First-principles data

Compound	Space group	System	Functional	Result	experiment
CaInCrF6	P312	-	DFT (PBEsol)	elastic modulus C33 29.17 GPa; elastic modulus C44 9.87 GPa; largest local spin magnetic moment μ_spin 2.506 μ_B; VRH Poisson's ratio 0.361; polycrystalline longitudinal elastic wave velocity v_l 3.657 km/s; S-wave velocity of the polycrystalline material 1.707 km/s	-
Hf2NSe	P63/mmc	-	DFT (PBEsol)	elastic modulus C33 302.3 GPa; elastic modulus C44 121.2 GPa; VRH Poisson's ratio 0.277; polycrystalline longitudinal elastic wave velocity v_l 4.924 km/s; S-wave velocity of the polycrystalline material 2.736 km/s; θ_D from elastic constants 367.9 K	-
PdNiSn4	P4/mmm	-	hybrid DFT (HSE06)	elastic modulus C33 139.0 GPa; elastic modulus C44 25.12 GPa; VRH Poisson's ratio 0.350; polycrystalline longitudinal elastic wave velocity v_l 4.015 km/s; S-wave velocity of the polycrystalline material 1.926 km/s; θ_D from elastic constants 232.8 K	-
ordered K0.5Na0.5MgBi	P4mm	-	DFT (PBEsol)	elastic modulus C33 30.63 GPa; elastic modulus C44 8.54 GPa; VRH Poisson's ratio 0.270; polycrystalline longitudinal elastic wave velocity v_l 2.861 km/s; S-wave velocity of the polycrystalline material 1.606 km/s; θ_D from elastic constants 169.4 K	-
MgYScCo2	I-4m2	-	DFT (PBEsol)	elastic modulus C33 165.2 GPa; elastic modulus C44 27.56 GPa; VRH Poisson's ratio 0.336; polycrystalline longitudinal elastic wave velocity v_l 5.123 km/s; S-wave velocity of the polycrystalline material 2.548 km/s; θ_D from elastic constants 325.3 K	-
La3Si2N3O4	I-4m2	-	DFT (PBEsol)	elastic modulus C33 228.2 GPa; elastic modulus C44 129.6 GPa; VRH Poisson's ratio 0.266; polycrystalline longitudinal elastic wave velocity v_l 7.042 km/s; S-wave velocity of the polycrystalline material 3.978 km/s; θ_D from elastic constants 581.1 K	-
Ba2Pt3	P-3m1	-	DFT (PBEsol)	elastic modulus C33 25.55 GPa; elastic modulus C44 1.89 GPa; largest normal-mode wavenumber at the simulation cell's Brillouin-zone center 169.3 cm⁻¹; VRH Poisson's ratio 0.295	-
CaScB4	P6/mmm	-	DFT (PBEsol)	elastic modulus C33 329.1 GPa; elastic modulus C44 127.7 GPa; direction-averaged Drude plasma frequency 3.883 eV; Drude plasma frequency for light polarized in the basal plane 4.651 eV; ω_p ∥ c 1.399 eV; ⟨ρλ⟩ (orientational average) 18.61 10⁻¹⁶ Ω m²	-
Na2SiSeO6	R3	-	DFT (PBEsol)	elastic modulus C33 136.0 GPa; elastic modulus C44 35.05 GPa; VRH Poisson's ratio 0.256; polycrystalline longitudinal elastic wave velocity v_l 6.838 km/s; S-wave velocity of the polycrystalline material 3.918 km/s; θ_D from elastic constants 589.0 K	-
Nb2BP	P63/mmc	-	hybrid DFT (HSE06)	elastic modulus C33 435.1 GPa; elastic modulus C44 219.6 GPa; VRH Poisson's ratio 0.222; polycrystalline longitudinal elastic wave velocity v_l 7.970 km/s; S-wave velocity of the polycrystalline material 4.763 km/s; θ_D from elastic constants 652.4 K	-
Cu6ZnAl	P-6m2	-	DFT (PBEsol)	elastic modulus C33 276.9 GPa; elastic modulus C44 53.32 GPa; VRH Poisson's ratio 0.333; polycrystalline longitudinal elastic wave velocity v_l 5.271 km/s; S-wave velocity of the polycrystalline material 2.641 km/s; θ_D from elastic constants 386.7 K	-
CuZnAl4	I41/amd	-	DFT (PBEsol)	elastic modulus C33 138.1 GPa; elastic modulus C44 65.28 GPa; VRH Poisson's ratio 0.255; polycrystalline longitudinal elastic wave velocity v_l 6.263 km/s; S-wave velocity of the polycrystalline material 3.591 km/s; θ_D from elastic constants 467.6 K	-
NaYIn2Br6	R3	-	DFT (PBEsol)	elastic modulus C33 14.72 GPa; elastic modulus C44 6.31 GPa; VRH Poisson's ratio 0.367; polycrystalline longitudinal elastic wave velocity v_l 2.301 km/s; S-wave velocity of the polycrystalline material 1.054 km/s; θ_D from elastic constants 109.7 K	-
Rb2CdCl2Br2	I4/mmm	-	PBE0	elastic modulus C33 30.78 GPa; elastic modulus C44 4.90 GPa; VRH Poisson's ratio 0.310; polycrystalline longitudinal elastic wave velocity v_l 2.812 km/s; S-wave velocity of the polycrystalline material 1.475 km/s; θ_D from elastic constants 151.5 K	-
NbWSe3Te	P3m1	-	BEEF-vdW	elastic modulus C33 15.58 GPa; elastic modulus C44 4.67 GPa; VRH Poisson's ratio 0.233	-
GaBP2	P-4m2	-	DFT (PBEsol)	elastic modulus C33 228.4 GPa; elastic modulus C44 100.7 GPa; VRH Poisson's ratio 0.211; empirical Vickers hardness estimate 12.68 GPa; polycrystalline longitudinal elastic wave velocity v_l 7.739 km/s; S-wave velocity of the polycrystalline material 4.686 km/s	-
Ti3MoCu2	P-3m1	-	DFT (PBEsol)	elastic modulus C33 269.3 GPa; elastic modulus C44 33.96 GPa; direction-averaged Drude plasma frequency 3.803 eV; Drude plasma frequency for light polarized in the basal plane 3.796 eV; ω_p ∥ c 3.818 eV; ⟨ρλ⟩ (orientational average) 10.01 10⁻¹⁶ Ω m²	-
TaMoCN	P-3m1	-	hybrid DFT (HSE06)	elastic modulus C33 840.2 GPa; elastic modulus C44 281.4 GPa; VRH Poisson's ratio 0.221; polycrystalline longitudinal elastic wave velocity v_l 7.498 km/s; S-wave velocity of the polycrystalline material 4.488 km/s; θ_D from elastic constants 674.4 K	-
Ti6Ga2As	P-62m	-	DFT (PBEsol)	elastic modulus C33 189.4 GPa; elastic modulus C44 89.00 GPa; VRH Poisson's ratio 0.270; polycrystalline longitudinal elastic wave velocity v_l 6.375 km/s; S-wave velocity of the polycrystalline material 3.579 km/s; θ_D from elastic constants 471.1 K	-
CaPdAuP2	I-4m2	-	DFT (PBEsol)	elastic modulus C33 166.1 GPa; elastic modulus C44 49.05 GPa; direction-averaged Drude plasma frequency 4.415 eV; Drude plasma frequency for light polarized in the basal plane 4.141 eV; ω_p ∥ c 4.919 eV; ⟨ρλ⟩ (orientational average) 18.98 10⁻¹⁶ Ω m²	-
MgPd3Au2	P-3m1	-	hybrid DFT (HSE06)	elastic modulus C33 263.3 GPa; elastic modulus C44 32.90 GPa; VRH Poisson's ratio 0.381; polycrystalline longitudinal elastic wave velocity v_l 3.844 km/s; S-wave velocity of the polycrystalline material 1.688 km/s; θ_D from elastic constants 224.6 K	-
Ti4TaCo3	P4/mmm	-	DFT (PBEsol)	elastic modulus C33 232.6 GPa; elastic modulus C44 68.56 GPa; VRH Poisson's ratio 0.361; polycrystalline longitudinal elastic wave velocity v_l 5.600 km/s; S-wave velocity of the polycrystalline material 2.614 km/s; θ_D from elastic constants 366.1 K	-
ordered Sr1.5Ca0.5Zn	P4/mmm	-	hybrid DFT (HSE06)	elastic modulus C33 33.24 GPa; elastic modulus C44 15.41 GPa; VRH Poisson's ratio 0.210; polycrystalline longitudinal elastic wave velocity v_l 3.414 km/s; S-wave velocity of the polycrystalline material 2.069 km/s; θ_D from elastic constants 204.7 K	-
ZrCo2BSi	I4mm	-	DFT (PBEsol)	elastic modulus C33 344.7 GPa; elastic modulus C44 156.4 GPa; direction-averaged Drude plasma frequency 4.325 eV; Drude plasma frequency for light polarized in the basal plane 3.603 eV; ω_p ∥ c 5.492 eV; ⟨ρλ⟩ (orientational average) 12.03 10⁻¹⁶ Ω m²	-
HgSnGaF6	P3	-	rVV10	elastic modulus C33 30.01 GPa; elastic modulus C44 11.87 GPa; VRH Poisson's ratio 0.315; polycrystalline longitudinal elastic wave velocity v_l 2.678 km/s; S-wave velocity of the polycrystalline material 1.393 km/s; θ_D from elastic constants 189.2 K	-
ordered LiIn0.5Al0.5Te2	I-4	-	DFT (PBEsol)	elastic modulus C33 39.30 GPa; elastic modulus C44 16.50 GPa; largest normal-mode wavenumber at the simulation cell's Brillouin-zone center 333.1 cm⁻¹; VRH Poisson's ratio 0.320; polycrystalline longitudinal elastic wave velocity v_l 3.095 km/s; S-wave velocity of the polycrystalline material 1.592 km/s	-
calcite CaCO3	R-3c	at 5 GPa	DFT (PBEsol)	elastic modulus C33 100.9 GPa; elastic modulus C44 40.18 GPa; VRH Poisson's ratio 0.353; polycrystalline longitudinal elastic wave velocity v_l 7.184 km/s; S-wave velocity of the polycrystalline material 3.422 km/s; θ_D from elastic constants 507.5 K	CaCO3 (R-3c) at ambient pressure: transverse speed of sound 3.44 km/s (from the bulk and shear moduli), Debye temperature 495 K (298 K, from elastic constants, sound velocities); CaCO3 (calcite, R-3c) at ambient pressure: C33 85.2 GPa, C44 33.5 GPa, Poisson's ratio 0.314 (298 K, Hill average from measured single-crystal stiffnesses, ultrasonic pulse), longitudinal speed of sound 6.6 km/s (mean value for mineral)
TiV3Ru4	P4/mmm	-	DFT (PBEsol)	elastic modulus C33 391.5 GPa; elastic modulus C44 105.9 GPa; VRH Poisson's ratio 0.330; polycrystalline longitudinal elastic wave velocity v_l 6.524 km/s; S-wave velocity of the polycrystalline material 3.290 km/s; θ_D from elastic constants 462.9 K	-
La2ZrInO	P4/mmm	-	DFT (PBEsol)	elastic modulus C33 185.5 GPa; elastic modulus C44 43.06 GPa; direction-averaged Drude plasma frequency 3.283 eV; Drude plasma frequency for light polarized in the basal plane 3.084 eV; ω_p ∥ c 3.648 eV; ⟨ρλ⟩ (orientational average) 15.38 10⁻¹⁶ Ω m²	-
FrScSe2	P63/mmc	-	SG4	elastic modulus C33 91.81 GPa; elastic modulus C44 25.88 GPa; VRH Poisson's ratio 0.251; polycrystalline longitudinal elastic wave velocity v_l 3.495 km/s; S-wave velocity of the polycrystalline material 2.017 km/s; θ_D from elastic constants 217.8 K	-
CsRbCl2	P4/mmm	-	DFT (PBEsol)	elastic modulus C33 41.10 GPa; elastic modulus C44 8.10 GPa; VRH Poisson's ratio 0.263; polycrystalline longitudinal elastic wave velocity v_l 2.978 km/s; S-wave velocity of the polycrystalline material 1.690 km/s; θ_D from elastic constants 177.0 K	-
CsK4CuO2S	P4/mmm	-	DFT (PBEsol)	elastic modulus C33 66.74 GPa; elastic modulus C44 6.38 GPa; VRH Poisson's ratio 0.312; polycrystalline longitudinal elastic wave velocity v_l 3.879 km/s; S-wave velocity of the polycrystalline material 2.028 km/s; θ_D from elastic constants 223.5 K	-